| crystal | space group | case | theory | remark | result | experimental value |
|---|---|---|---|---|---|---|
| CH3NC(CH3)O(ads) on Ni(111) | - | - | r2SCAN+rVV10//rev-vdW-DF2 | the same calculation in rev-vdW-DF2 missed its lab check | reaction energy of formation from gaseous CH4, NH3, H2O and H2 2.40 eV | - |
| a 6-atom Ir cluster on bare AlN(10-10) | - | unreacted with the surface | GGA-PBEsol | the same calculation in r2SCAN+rVV10 missed its lab check; a larger cell may hold a lower, longer shape; the flat form isn't level | energy of the heaped or upright form less the flat-lying form 0.78 eV | - |
| TiN(111), with a full layer of O in the places of the next N, and H on one O in three | - | tetrakis(dimethylamido)molybdenum adsorbed, 0.93 nm² cell | transition-state theory on optB88-vdW//r2SCAN+rVV10 | not checked against measurements; a lower, reacted state exists | Arrhenius activation energy of molecular desorption at 250 °C 1.23 eV; log10 of the molecular desorption rate constant in s⁻¹ at 150 °C 3.3; log10 of the molecular desorption rate constant in s⁻¹ at 250 °C 6.1; log10 of the molecular desorption rate constant in s⁻¹ at 350 °C 8.0; log10 of the molecular desorption rate constant in s⁻¹ at 450 °C 9.4 | - |
| amorphous TiO2 film surface with an areal OH density of 4.1/nm² | - | reaction [C5H6N]* + Ru(tmm)(CO)3 → [C5H6N]Ru(tmm)(CO)2* + CO (Ru(tmm)(CO)3 = tricarbonyl(trimethylenemethane)ruthenium) at a full inhibitor layer of pyridine (bound by pyridine + H* → C5H6N*; 1.4 per nm²), less one molecule per cell,, surface cell area 1.46 nm² | rev-vdW-DF2//r2SCAN+rVV10 | not checked against measurements; an unconfirmed saddle; one patch of a glass that a learned potential made | energy of the transition state with respect to the separated reactants 1.50 eV; activation energy from the adsorbed state 2.06 eV | - |
| InTe | Fm-3m | - | RPBE | without dispersion, so weakly bound layers or chains may lie too far apart | a 6.375 Å | a = 6.154 Å |
| vapor-phase elimination of atomic Br from PF2Br to give PF2 | - | - | ωB97M-V//ωB97X-D3(BJ) | not checked against measurements | bond strength (BDE, 0 K) 2.95 eV | - |
| gas-phase reaction Zr(OiPr)4 + HF → ZrF(OiPr)3 + iPrOH | - | - | PBE0-D3(BJ) | not checked against measurements | ΔH_rxn at 298 K -46.5 kJ/mol; reaction entropy at 298 K and 1 bar 28 J/(mol K) | - |
| N on O's site in amorphous In-Ga-Zn oxide (In:Ga:Zn = 1:1:2) | - | Fermi level at the conduction band minimum, against ½N2 and ½O2 | DD-PBE0 | a learned potential made the glass; not checked against measurements, and a related check on crystals missed | site-to-site variation (standard deviation) of ΔH_f for the defect with charge +1 0.53 eV; site-to-site variation (standard deviation) of ΔH_f for the defect with charge -1 0.28 eV | - |